Simulation summary

- Co2 Cu4 Pt1 (R3m), -3.6% biaxial strain parallel to (0001): PBEsol magnetization M 0.47 μ_B/atom
- Mg2 Pb4 S5 Se1 (P3m1): PET-OMat-S (machine-learned potential) formation energy per atom -0.68 eV atom⁻¹
- Hf1 O6 Sn1 Zn2 (P21/c), -3% biaxial strain parallel to (010): PBEsol mean atomic volume 10.7 Å^3/atom
- cubic ZrO2: PBE calculated bandgap energy 3.33 eV [expt.: band gap 5.8 eV (cubic fluorite, indirect)]
- Mo4 S7 Se1 (P3m1), 1 GPa: optB88-vdW harmonic mean of the directional hole effective masses 0.891 m0
- Hf1 Ni2 Si2 (I4/mmm): RPBE average DOS within approximately ±0.2 eV of the Fermi level 0.521 states/eV per atom
- Pb6SnS7 (R-3): SCAN (remark: doubtful: the gap is so narrow that the bands may be inverted) harmonic mean of the directional hole effective masses 0.104 m0
- Hf1 O6 Sn1 Sr2 (I4/m), +1.5% biaxial strain parallel to (001): PET-OMat-S (machine-learned potential) mean atomic volume 14.1 Å^3/atom
- K2NiF4-type Ba2ZrS4: WC mean atomic volume 27.2 Å^3/atom
- wurtzite CdS (P63mc): PBEsol mean atomic volume 24.7 Å^3/atom [expt.: volume 25.12 Å³/atom (diffraction)]
- Ca1 O5 Ti2 (Pmmn), 5 GPa: GFN1-xTB (tight binding) (remark: doubtful: it relaxed to a cell whose proportions differ from the given one's by over 8%) conduction-band effective mass 1.67 m0
- Co2 F1 N1 (P-4m2): PBEsol wavenumber of the lowest-lying optical phonon at the Brillouin zone centre (negative if imaginary) 121.7 1/cm
- L12 Pt3Fe (Pm-3m): r2SCAN (remark: not the ground state) mean atomic volume 14.7 Å^3/atom [expt.: volume 14.42 Å³/atom (diffraction)]
- Cd1 Hg1 S1 Se1 (P3m1): HSE06 calculated smallest direct gap 0.485 eV
- C8 Si7 Ti1 (P3m1), -1.5% biaxial strain parallel to (0001): GFN1-xTB (tight binding) energy relative to the unstrained structure 7.529 meV/atom, avg. in-plane stress (+ = tension) -7.261 GPa
- C1 Ge2 Si2 Ta1 (P3m1): PBE volumetric mass density 6.029 g/cm³, mean NN distance 2.183 angstrom, lattice constant a 3.544 angstrom, lattice constant c 19.97 angstrom, mean distance between the Ta site and its first-shell neighbors 2.079 angstrom